Calculated properties

Q: What does PET-OMat-S (machine-learned potential) give for a neutral Ga vacancy in Sc3Ga2N5 (space group C2/m) (30-atom cell, from the pure elements)?
A: The formation energy is 4.57 eV.

Task: estimate the PW91 result for a (10-10) slab of AlN (aluminium nitride) (thickness t ≈ 14 Å).
Answer: VBM depth below vacuum 5.68 eV

Experiment gives CdO (Fm-3m) a volume of 12.94 Å³/atom (diffraction).
Q: What does PBEsol give for wurtzite cadmium monoxide?
A: The volume is 16.2 Å³ per atom.

Task: estimate the MACE-MPA-0 (machine-learned potential) result for MnNiTe2 (manganese nickel telluride) (space group P-3m1, No. 164).
Answer: formation energy per atom -0.16 eV/atom

Q: What does PBEsol give for the (11-20) surface of In5PAsSb3 (space group R3m) (4.5 Å film)?
A: The average nearest-neighbor distance is 2.643 Å, the height difference between the highest and lowest nuclei in the film is 3.142 Å and the shortest interatomic distance is 2.493 Å.

In experiments on CuInS2 (I-42d), the formation enthalpy is -222 kJ/mol (give or take 0.034, from 902 to 1,110 K, by Knudsen-cell mass spectrometry).
Q: What does PBE give for chalcopyrite copper indium disulfide (space group I-42d, No. 122)?
A: The formation energy per atom is -0.49 eV/atom.

Q: What does HSEsol give for V_O (q = 0) (4-fold site) in SnSiO4 (space group Cmmm, No. 65) (24-atom supercell)?
A: The calculated largest E_g near the Fermi energy is 3.392 eV and the calculated ε(lowest unoccupied) − ε(highest occupied) is 3.392 eV.

Q: What does PBEsol give for Sb_Te (3-fold site) in CsGdCdTe3 (cesium gadolinium cadmium telluride) (space group Cmcm, No. 63) (1 out of 18)?
A: The lattice parameter a is 4.459 Å, the b lattice parameter is 16.85 Å, the cell parameter along the c axis is 11.66 Å, the average distance from the dopant site to its 3 nearest neighbors is 2.999 Å and the volume change per atom is -0.380 %.

Task: estimate the r2SCAN result for La4BiSb3 (lanthanum bismuth antimonide) (space group Pm-3m, No. 221).
Answer: lattice parameter a 6.586 Å

Task: estimate the MACE-MPA-0 (machine-learned potential) result for Ni_Fe (q = 0) in intermetallic Fe4CoNi3 (space group Cmmm, No. 65) (32 atoms per supercell, pure elements as reference).
Answer: formation energy -0.15 eV

When SiO2 (amorphous) is measured, the electron affinity is 0.9 eV (298 K).
Task: estimate the PBE0@PBE result for the (0001) surface of alpha-quartz SiO2 (space group P3221) (10.9 Å film).
Answer: E_vac − E_CBM 3.59 eV

Q: What does PBE give for a (110) slab of WGeSi (thickness t ≈ 9 Å)?
A: The electron work function is 4.37 eV.

Q: What does PET-MAD-S 1.6 (machine-learned potential) give for the (100) surface of MnP-type IrSi (space group Pnma) (8.4 Å film)?
A: The surface formation energy is 2.65 J/m2.

Q: What does HSE06@PBE give for the (010) surface of GeSiO4 (space group Cmmm) (15.3 Å film)?
A: The calculated direct gap E_g,dir is 4.236 eV.

Task: estimate the PBEsol result for ScCu2N2Cl (space group P-6m2, No. 187).
Answer: electronic density of states near the Fermi level (within about 0.2 eV) 0.905 states/eV per atom, isotropic shear modulus μ (Hill approximation) 48.21 GPa, E_Hill 129.3 GPa, stiffness matrix element C11 198.4 GPa, stiffness matrix element C12 90.88 GPa and stiffness matrix element C13 93.51 GPa

Task: estimate the HSE06 result for Cd3ZnTe3Se (space group R3m, No. 160) (remark: doubtful: it includes the strain energy of another functional's geometry).
Answer: formation energy referenced to the P-43m phases of Cd3ZnSe4 and Cd3ZnTe4 11.85 meV per atom